At the AMSET without the carriers' screening of phonons (r2SCAN's bands fitted to HSE06's, with spin-orbit coupling) level, monoclinic VAg₃O₄ shows a ratio of POP to total scattering rate for electrons in the pristine crystal at T = 900 K of 94 %, an AMSET peak σS² along the most favourable axis divided by σS² along the least favourable axis at equal n-type doping and 900 K of 1.8, a (S²σ)_max along the best-performing axis (n-type, T = 900 K, AMSET) of 7.0 μW/(cm K²), an electrical conductivity σ calculated with AMSET for 10¹⁹ cm⁻³ electron doping at 900 K of 3 S/cm and an AMSET carrier mobility at an n-type doping level of 10¹⁹ cm⁻³ and T = 900 K of 2 cm²/Vs.
At the r2SCAN with independent particles and r2SCANh's gap, at long wavelengths level, pyrochlore Pt₂Lu₂O₇ (gap: own, wavelength: 295, thickness: 500) shows an independent-particle refractive index in the long-wavelength limit of 2.422 and a long-wavelength birefringence in the independent-particle approximation of 0.000.
At the linear response in r2SCAN level, BaErCd4 [P6/mmm] shows an e-ph coupling parameter λ from the r²SCAN meta-GGA of 0.55.
According to HSEsol, of the electrons alone, at long wavelengths, MgGeAs2 [I-42d] has an optical birefringence of 0.115 and a real part of the refractive index of 3.087.
At the r²SCAN level, Pt₇TmSb₂ [I4/mmm, No. 139] shows a mean atomic volume of 18.3 Å³ per atom.
According to r²SCAN, SnPt₃K₂Se₆ [P3̄m1, No. 164] has an a-axis lattice thermal conductivity at room temperature (r2SCAN, phonon BTE) of 2.34 W m⁻¹ K⁻¹, a b-axis lattice thermal conductivity at room temperature from the Boltzmann transport equation with r2SCAN of 2.34 W m⁻¹ K⁻¹, a c-axis lattice thermal conductivity at room temperature from the Boltzmann transport equation with r2SCAN of 0.43 W m⁻¹ K⁻¹, a Λ50 at room temperature (phonon BTE, r2SCAN) of 31.2 nm, an isotropic average of the lattice thermal conductivity tensor at room temperature without isotopic disorder (phonon Boltzmann equation, r2SCAN meta-GGA) of 1.73 W m⁻¹ K⁻¹ and a fractional four-phonon contribution to the inverse lifetime of heat-carrying phonons at room temperature from Boltzmann transport theory at the r2SCAN level of 8.4 %.
According to r²SCAN, the (001) surface of Hf2Mo2C3 [C2/m] has an electron work function of 3.98 eV.
According to Boltzmann equation in the hybrid HSE06, ZrMgO₃ [R3c, No. 161] has a fraction of the lattice thermal conductivity due to wave-like tunneling at room temperature with the HSE06 hybrid functional of 3.72 %, a ratio of largest to smallest principal lattice thermal conductivity at room temperature from the phonon Boltzmann equation at the HSE06 level of 1.12, a lattice contribution to the thermal conductivity at room temperature, minimized over direction (Boltzmann equation, HSE06 hybrid functional) of 9.89 W m⁻¹ K⁻¹, a mean relative phonon linewidth at room temperature (HSE06) of 1.6 % and an average lattice thermal conductivity at room temperature from the Boltzmann transport equation (HSE06) of 10.30 W m⁻¹ K⁻¹.
At the r²SCAN level, WCaSr₂O₆ [P2₁/c, No. 14] shows a bulk modulus B0 of 127 GPa.
At the AMSET without the carriers' screening of phonons (r2SCAN's bands fitted to HSE06's, with spin-orbit coupling) level, Zn₂CdSe₃ [Cc, No. 9] shows an electron mobility at 900 K (AMSET) of 92 cm²/Vs, an AMSET power factor at 900 K and optimal electron doping of 4.9 μW/(cm K²), a S (AMSET, ne = 10¹⁹ cm⁻³, T = 900 K) of -194 uV/K, a maximum n-type thermoelectric figure of merit at 900 K for an assumed κL of 0.34, an electron drift mobility along the second-best axis at T = 900 K from AMSET of 91 cm²/Vs and an electron POP scattering rate at 900 K (undoped crystal) of 119.3 per ps.
At the r²SCAN level, rock-salt PbPo shows a magnetic moment of 0.00 Bohr magnetons per atom.
At the r²SCAN level, Al₃BN₄ [Pmn2₁, No. 31] shows a ΔHf of -1.40 eV/atom.
At the r²SCAN level, GaMg₃Li [Cmcm, No. 63] shows a magnetic moment of 0.00 Bohr magnetons per atom.
According to GGA-PBEsol, MoB [I4₁/amd, No. 141] has a ΔHf of -0.57 eV/atom. In the lab, MoB (I41/amd) shows a formation enthalpy of -103.9 kJ/mol (powder, 298 K).
According to r²SCAN, Mo₃W(221) surface [Fm3̄m, No. 225] has an electron work function of 4.09 eV.
According to r²SCAN, GaV₈C₄ [C2/m, No. 12] has a bulk modulus B0 of 216 GPa.
According to r²SCAN, BaYCuTe3 [Cmcm] has a ΔHf of -1.48 eV/atom.
At the r2SCAN+U, for one domain at 0 K level, Ni₂CdTeO₆ [R3, No. 146] shows an unsigned longitudinal piezoelectric modulus d in the c direction of 2.6 pC/N.
At the Meep, on r2SCAN level, V₄Co₃CaO₁₂ [Im3̄, No. 204] shows a 193 nm extinction ratio as a wire-grid polarizer of 27.2 dB and a 193 nm transmittance as a wire-grid polarizer of 29 %.
According to HSE, SrZn2(AsO4)2 [P21/c] has a ΔHf of -1.80 eV/atom.
According to isotropic Eliashberg theory in r2SCAN, Bi₃Te₄ [R3̄m, No. 166] has a r2SCAN superconducting transition temperature from isotropic Eliashberg theory of 5.1 K.
At the r²SCAN level, Cr₂Si [I4/mcm, No. 140] (no spin) shows a mean atomic volume of 11.8 Å³ per atom.
According to r²SCAN, Al₃Zn(111) surface [Pm3̄m, No. 221] has an electron work function of 4.00 eV.
At the r2SCAN+rVV10 level, AlSiTe₃ [P3̄1m, No. 162] (remark: without LO-TO splitting) shows a highest optical phonon frequency at Γ of 508 cm^-1.